{"compound": "Mg3Zn2S5", "space_group": "I4/mmm", "method": "SevenNet-l3i5 (machine-learned potential)", "volume per atom [Å³ per atom]": 17.5}
{"compound": "HgCl", "space_group": "Fm-3m, cubic", "method": "rev-vdW-DF2", "volume per atom [Å³ per atom]": 26.1, "observed": "HgCl (I4/mmm): volume 27.35 Å³/atom (diffraction)"}
{"compound": "NbMoS4", "space_group": "P-6m2, hexagonal", "system": "+3% biaxial strain in the (0001) plane", "method": "GFN1-xTB (tight binding)", "volume per atom [Å³ per atom]": 17.9}
{"compound": "beta-H2CdO2", "system": "-0.5% uniaxial strain along [0001]", "method": "PBE+D3(BJ)", "volume per atom [Å³ per atom]": 10.0, "observed": "unstrained H2CdO2 (Cm): volume 9.85 Å³/atom (diffraction)"}